We ran DFT (PBE) on the (001) surface plane of scandium germanide ScGe (space group Cmcm, orthorhombic) (5.6 Å slab) (remark: doubtful: it includes the strain energy of another functional's geometry) and found that its surface energy is 1.2 J/m2. When the (11-20) surface plane of Cs2FI (space group R-3m, rhombohedral) (4.8 Å slab) is calculated with HSE06@PBE, the electron affinity is 1.3 eV. We ran DFT (PBEsol) on neutral antisite platinum on the zirconium sublattice in zirconium platinum silicide ZrPtSi2 (space group Pmn21, orthorhombic) (32-atom supercell, referenced to the pure elements) and found that its defect formation energy is 2.3 eV. When the (110) surface plane of CsCl-type CuY (9.8 Å slab) is calculated with r2SCAN meta-GGA, the density of states within about 0.2 eV of the Fermi level is 0.824 states/eV per atom. We ran r2SCAN meta-GGA on the (110) surface plane of tetrataenite (FeNi) (3.5 Å slab) (remark: doubtful: it includes the strain energy of another functional's geometry) and found that its surface energy is 2.5 J/m2. We ran DFT (PBEsol) on MgZnSe2 (space group P-4m2) and found that its mean electronic relative permittivity is 5.932 and its long-wavelength refractive index (mean over directions) is 2.436. We ran DFT (PBE) on mercury on the silver site in Cd2AgCCl (space group Pm, monoclinic) (sublattice concentration 1/6) (remark: doubtful) and found that its substitution energy is 0.4 eV. When the gadolinium indium nitride GdInN2 (space group R-3m, rhombohedral) is calculated with DFT (PBE), the mean electron mass is 0.12 m_e. When vanadium on the titanium site in C15 Co2Ti (sublattice concentration 1/8) is calculated with DFT (PBEsol), the lattice constant a is 6.531 Å, the mean distance from the doped site to its 16 nearest neighbours is 2.715 Å and the change in volume per atom is -0.703 %. When FeCoNi intermetallic (space group Imm2, orthorhombic) is calculated with DFT (PBEsol), the net moment is 1.6 μB/atom. As measured, Fe0.3333Co0.3333Ni0.3333 (alloy, Fm-3m) has a saturation moment per atom of 1.7 μB (5 K, SQUID magnetometry). When a neutral aluminum vacancy (site 1 of 6) in CoPt3Al6 intermetallic (space group P3m1, trigonal) (calculated in a cell of 30 atoms) is calculated with DFT (PBE), the density of states within about 0.4 eV of the Fermi level is 0.432 states/eV per atom. When the (110) surface plane of aluminum antimonide AlSb (8.8 Å slab) is calculated with PET-OMAD-S (machine-learned potential), the surface energy is 0.6 J/m2. We ran DFT (PBE) on cubic CsCdCl3 (space group Pm-3m) and found that its volume is 30 Å³/atom. In the lab, CsCdCl3 (Pm-3m) shows a volume of 28.12 Å³/atom (diffraction). When the (001) surface plane of FeB-type TiB (9.0 Å slab) is calculated with DFT (PBE) (remark: doubtful: it includes the strain energy of another functional's geometry), the surface energy is 3.1 J/m2. When the (11-20) surface plane of Zn3MgS2Se2 (space group P3m1, trigonal) (7.8 Å slab) is calculated with DFT (PBEsol), the mean distance to the nearest neighbour is 2.340 Å, the distance between the film's outermost nuclei is 6.759 Å and the shortest distance between two atoms is 2.236 Å. We ran DFT (PBEsol) on the (110) surface of L10 MnGa (space group P4/mmm) (9.4 Å film) and found that its density of states within about 0.2 eV of the Fermi level is 0.708 states/eV per atom, its spin polarisation near the Fermi level is -4.57 % and its largest spin moment on one atom is 2.932 μB.